DFT results

We ran PBEsol on the (010) AlInGa4P4As2 surface in Cm (film thickness 5.9 Å) and found that its surface formation energy is 0.9 J/m².
We ran BLYP+D3 on CsRbMg2Br3I3 in P-6m2 and found that its formation energy per atom is -2.1 eV/atom.
When the (110) LiAg2Ge surface in Fm-3m (film thickness 11.4 Å) is calculated with PBE, the mean nearest-neighbor separation is 2.742 Å, the film thickness (nucleus to nucleus) is 9.247 Å and the minimum interatomic distance is 2.707 Å.
When AlB3N4 in Amm2 is calculated with PET-MAD-S 1.6+D3(BJ) (machine-learned potential), the average volume per atom is 7 Å³/atom.
When the (001) surface of rutile TiO2 in P42/mnm (7.4 Å film) is calculated with HSEsol, the calculated direct band gap is 3.073 eV. As measured, bulk TiO2 (rutile, P42/mnm) has a smallest direct gap of 3.2 eV.
When the (111) L12 Pd3Fe surface in Pm-3m (film thickness 4.4 Å) is calculated with PBE, the calculated band gap Eg is 0.0 eV. As measured, bulk Pd3Fe (Pm-3m) has a band gap of 0 eV (a metal, no gap).
We ran PET-OMAD-S (machine-learned potential) on a Sn atom occupying a Si lattice site in Co3NiSi8 in Pm-3m (1-in-16 replacement) and found that its substitution energy is 1.6 eV.
We ran PBE on ZrHf2Nb2N5 in Imm2 and found that its formation energy per atom is -1.4 eV/atom.
When the (10-10) VMoN2 surface in P6_3/mmc (film thickness 9.7 Å) is calculated with r²SCAN, the electron work function is 4.7 eV.
When the (010) β-tungsten diphosphide surface (film thickness 16.7 Å) is calculated with PBEsol, the mean density of states in a window of roughly ±0.2 eV centred on EF is 0.323 states/eV per atom.
When SnGe in P-6m2 is calculated with PBE, the average volume per atom is 30 Å³/atom.
We ran PBE on Y2AsPO8 in I-4m2 and found that its average volume per atom is 13 Å³/atom.
We ran PBE on neutral interstitial H in WReO6 in P4/mmm (supercell size: 32 atoms) and found that its mean density of states in a window of roughly ±0.4 eV centred on EF is 0.194 states/eV per atom.
When the (110) surface of Ca3BN3 in P4/mmm (5.1 Å film) is calculated with optB88-vdW, the electron affinity is 1.7 eV.
We ran LDA on the (10-10) surface of NiAs-type NiBi in P63/mmc (10.7 Å film) (remark: doubtful: the k-mesh, or the interpolation on it, may be too coarse) and found that its mean density of states in a window of roughly ±0.2 eV centred on EF is 0.703 states/eV per atom.
We ran TPSS on an isolated sheet of GeSb2S2Te2 in R3m (N = 2 layers) (remark: doubtful) and found that its electron work function is 6.3 eV.
When an isolated sheet of HfPtSeSTe2 is calculated with rSCAN (remark: doubtful), the mean density of states in a window of roughly ±0.4 eV centred on EF is 0.206 states/eV per atom.
We ran PBEsol on Ga substituting for Pb in Ti4HgPbC2 in P-6m2 (1 in 4) and found that its mean density of states in a window of roughly ±0.4 eV centred on EF is 0.483 states/eV per atom.
We ran MACE-MPA-0 (machine-learned potential) on rock-salt lanthanum nitride and found that its average volume per atom is 19 Å³/atom. Measurements on it find a volume of 18.30 Å³/atom (diffraction).
When HfLiGa in P-6m2 is calculated with r²SCAN, the mean density of states in a window of roughly ±0.2 eV centred on EF is 0.495 states/eV per atom and the Fermi velocity averaged over the Fermi surface is 3.970 10⁵ m/s.
We ran PBEsol on Ga substituting for Al (site 2 of 2) in Al2AsSb in P2 (1 in 12) and found that its substitution energy is 0.1 eV.
We ran PET-OMat-S (machine-learned potential) on ScGaB2N4 in C2 and found that its average volume per atom is 9 Å³/atom.
When the (11-20) surface of MgCdS2 in P3m1 (6.1 Å film) is calculated with r²SCAN+rVV10, the calculated band gap Eg is 3.0 eV.
When WMoS4 in Pm is calculated with LDA (remark: doubtful: it includes the strain energy of another functional's geometry), the formation energy per atom is -1.1 eV/atom.